With DFT (LDA), we obtain for monoclinic WNbTiN$_{3}$ (space group Pm, No. 6) (remark: doubtful: it includes the strain energy of another functional's geometry) a formation energy of -1.70 eV/atom.
With DFT (LDA), we obtain for orthorhombic PdPtCoFe (space group Pmmm, No. 47) (remark: doubtful: it includes the strain energy of another functional's geometry) a formation energy of -0.05 eV/atom.
With MACE-MPA-0 (machine-learned potential), we obtain for monoclinic RbCsCl$_{8}$ (space group Pc, No. 7) (under biaxial strain of +1.5% in the (100) plane, other dimensions fixed) an energy relative to the unstrained cell of 0.735 meV/atom and a mean in-plane stress, positive in tension of 0.212 GPa.
With DFT-PBEsol, we obtain for orthorhombic CuPdCoMn (space group Pmm2, No. 25) a density of states within about 0.2 eV of the Fermi level of 0.820 states/eV per atom, a mean Fermi velocity of 2.939 10⁵ m/s, a spin polarisation near the Fermi level of -60.22 % and a largest spin moment on one atom of 3.497 μB.
Calculations on orthorhombic VGaCs$_{4}$P$_{4}$ (space group I222, No. 23) with SevenNet-0 (machine-learned potential) yield a bulk modulus of 19 GPa.
Calculations on hexagonal AlY$_{2}$As$_{3}$ (space group P-6m2, No. 187) with DFT-PBEsol yield a volume of 22.4 Å³/atom.
Calculations on Hf2Zr4Ni3Pt3Ge6 (space group P-4m2) (+0.75% shear strain between [100] and [001]) with DFT-PBEsol yield a hole mass (harmonic mean over directions) of 0.504 m_e, an energy relative to the unstrained cell of 0.259 meV/atom and a shear stress of 0.622 GPa.
Calculations on ferroelectric LiTaO3 (space group R3c) (-2% uniaxial strain along [11-20]) with DFT-PBEsol yield a volume of 10.4 Å³/atom. When unstrained LiTaO3 (R3c) is measured, the volume is 10.56 Å³/atom (diffraction).
Calculations on KSbCrO3 (space group Imm2, no. 44) with DFT-HSE06 yield a largest spin moment on one atom of 2.535 μB.
Calculations on CoNiGeSi (space group Pmc21) (-3% uniaxial strain along [001]) with DFT-PBEsol yield a volume of 12.2 Å³/atom.
Calculations on trigonal Zn$_{2}$HgCdS$_{4}$ (space group P3m1, No. 156) (P3m1 atomic arrangement with 30% mixed pairs) with Stillinger-Weber (force field) yield an elastic constant C44 of 25.91 GPa, a highest zone-centre vibration of the computed cell of 450.8 cm⁻¹, an energy relative to the P3m1 order with 20% unlike pairs of 0.122 meV/atom, a Poisson's ratio (Hill average) of 0.326, a longitudinal speed of sound in a polycrystal of 4.847 km/s and a transverse speed of sound in a polycrystal of 2.462 km/s.
Calculations on trigonal Ga$_{2}$InLuO$_{6}$ (space group P-3m1, No. 164) with DFT-r2SCAN yield a lowest optical phonon at the zone centre (negative if imaginary) of 80.47 cm⁻¹.
With LAK, we obtain for Ga2TaNbN4 (space group P3m1) (P3m1 order with 10% unlike pairs) (remark: doubtful: it includes the strain energy of another functional's geometry) an energy relative to the P-6m2 order with 40% unlike pairs of 107.0 meV/atom.
Calculations on cubic AgLi$_{7}$O$_{4}$ (space group P-43m, No. 215) with PBE+D3(BJ) yield a hole mass (harmonic mean over directions) of 1.837 m_e.
Calculations on Pb2LaTaO6 (space group Pmm2) (at 1.5 GPa) with DFT-PBEsol (remark: doubtful) yield a hole mass (harmonic mean over directions) of 0.828 m_e.
Calculations on orthorhombic NiPtCo (space group Imm2, No. 44) (uniaxial strain ε = +0.75% along [100]) with DFT-PBEsol yield a volume of 12.1 Å³/atom.
With Stillinger-Weber (force field), we obtain for CdZn4Te5 (space group R3m) a bulk modulus of 50 GPa.
Calculations on orthorhombic GaIn$_{2}$N$_{3}$ (space group Imm2, No. 44) with DFT-r2SCAN yield a calculated band gap of 0.35 eV.
With DFT-PBEsol, we obtain for monoclinic Mo$_{2}$WTa$_{2}$ (space group C2/m, No. 12) ((001) in-plane biaxial strain of +1.5%) a lattice constant a of 13.28 Å, a lattice constant b of 4.564 Å, a lattice constant c of 2.741 Å, a density of 14.90 g/cm³, a mean distance to the nearest neighbour of 2.741 Å and a shortest distance from Mo to its first shell of neighbours of 2.741 Å.
Calculations on CdSnN2 (space group P3m1) with DFT-PBE yield a density of 6.554 g/cm³, a mean distance to the nearest neighbour of 2.111 Å, a lattice constant a of 3.565 Å, a lattice constant c of 5.965 Å and a mean distance from the Cd site to its 4 nearest neighbours of 2.253 Å.
Calculations on trigonal TiSiC$_{2}$ (space group P3m1, No. 156) ((11-20) in-plane biaxial strain of +1.6%) with DFT-HSE06 yield a calculated smallest direct gap of 1.713 eV.
Calculations on rock-salt caesium bromide ((001) in-plane biaxial strain of -4.5%) with PBEsol+D3(BJ) (remark: without LO-TO splitting) yield a highest zone-center phonon frequency of 121 cm-1. Experimentally, unstrained CsBr (Pm-3m) has a highest zone-centre phonon of 76.39 cm⁻¹ (measured phonon dispersion).
With SevenNet-l3i5 (machine-learned potential), we obtain for monoclinic SnGeSi$_{2}$O$_{8}$ (space group C2, No. 5) (uniaxial ε_[100] = +2%, ε$_{⊥}$ = 0) an energy relative to the unstrained cell of 0.630 meV/atom and a uniaxial stress, positive in tension of 0.625 GPa.
With PBE+U, we obtain for cubic GdRb$_{3}$O$_{3}$ (space group I-43m, No. 217) a lattice constant a of 11.45 Å.
With DFT-PBE, we obtain for WZ indium monophosphide (remark: without LO-TO splitting) a highest zone-center phonon frequency of 315 cm-1. Measurements on InP (zinc blende, F-43m) find a highest zone-centre phonon of 302 cm⁻¹ (confocal micro-Raman).
With PET-OMat-S (machine-learned potential), we obtain for PtCuCo (space group F-43m) (remark: without LO-TO splitting) a highest zone-center phonon frequency of 255 cm-1.
Calculations on tetragonal Cu$_{2}$CaP$_{2}$ (space group I4/mmm, No. 139) (using the CaPd$_{2}$P$_{2}$ cell parameters) with PET-OMat-S (machine-learned potential) (remark: without LO-TO splitting) yield a highest zone-center phonon frequency of 337 cm-1.
Calculations on monoclinic InAuO$_{3}$ (space group C2/c, No. 15) (under biaxial strain of -3% in the (010) plane, other dimensions fixed) with DFT-PBE yield a shortest distance from In to its first shell of neighbours of 2.157 Å and a longest distance from In to its first shell of neighbours of 2.330 Å.
Calculations on cubic Laves phase PbAu$_{2}$ ((001) in-plane biaxial strain of +2%) with DFT-PBEsol (remark: without LO-TO splitting) yield a highest zone-center phonon frequency of 180 cm-1.
Calculations on hexagonal SbB$_{2}$N$_{3}$ (space group P6$_{3}$/mcm, No. 193) with DFT (LDA) yield a volume of 10.6 Å³/atom.
With DFT-PBE, we obtain for hcp indium metal a density of 6.860 g/cm³, a mean distance to the nearest neighbour of 3.355 Å, a lattice constant a of 3.446 Å, a lattice constant c of 5.404 Å and a shortest distance from In to another atom of 3.355 Å. Measurements on In (A6, I4/mmm) find a density of 7.31 g/cm³ (298 K).
Calculations on an atomically thin sheet of GeSnS$_{2}$Se$_{2}$ with DFT-r2SCAN yield an ionization energy of 6.15 eV.